Simulation summary

compound	symmetry	case	experiment	functional	remark	result
hexagonal Lu2Co3Ga	P6_3/mmc	(10-12) face	-	DFT-r2SCAN	-	electron work function 3.13 eV
IrCu	R-3m	-	-	DFT-r2SCAN	the magnetic order is undecided	net magnetization 0.18 μB/atom
tetragonal NaTi2Ta4Bi2	I4/mmm	(001) face	-	DFT-r2SCAN	-	specific surface energy 0.39 J/m2
orthorhombic Cs3Zn3BiP2	Cmcm	(110) face	-	DFT-r2SCAN	-	specific surface energy 0.29 J/m2
Sc4InN5	R-3m	-	-	DFT-HSE06	-	calculated direct band gap 2.53 eV; bandgap calculated with spin–orbit coupling (SOC) 1.47 eV
tetragonal HgIn2SnS6	I4_1/amd	-	-	r2SCAN+rVV10	-	net magnetization 0.00 μB/atom
Hf2TiN	Immm	-	-	DFT-r2SCAN	-	net magnetization 0.00 μB/atom
YB3C3	P6322	-	-	DFT-HSE06	-	calculated bandgap energy 0.00 eV
orthorhombic RbB4CN3	Cmcm	-	-	DFT-r2SCAN	-	elastic shear modulus 54 GPa; Young's modulus 135 GPa
monoclinic Si2S3Cl2	C2/m	(001) face	-	r2SCAN+rVV10	-	specific surface energy 0.06 J/m2
monoclinic Na3SbO4	P2/c	(10-1) face	-	DFT-r2SCAN	-	specific surface energy 0.67 J/m2
triclinic Ni(NO3)2	P-1	(102) face	-	r2SCAN+U+rVV10	-	specific surface energy 0.30 J/m2
Na3As	P63/mmc	-	volume 25.17 Å³/atom (diffraction)	r2SCAN+rVV10	-	V/N 24.4 Å³/atom
orthorhombic Ni9Al6Si10	Imm2	-	-	DFT-PBEsol	-	V/N 13.1 Å³/atom
monoclinic Ge3As2P	C2/m	-	-	r2SCAN+rVV10	-	density ρ 4.83 g/cm3; energy above the lowest-energy combination of other phases 0 meV atom⁻¹; crystal binding energy relative to isolated atoms 3.69 eV per atom
orthorhombic SrGe	P2_12_12_1	elements: metals	-	DFT-r2SCAN	another defect is cheaper	lowest antisite pair formation energy 3.39 eV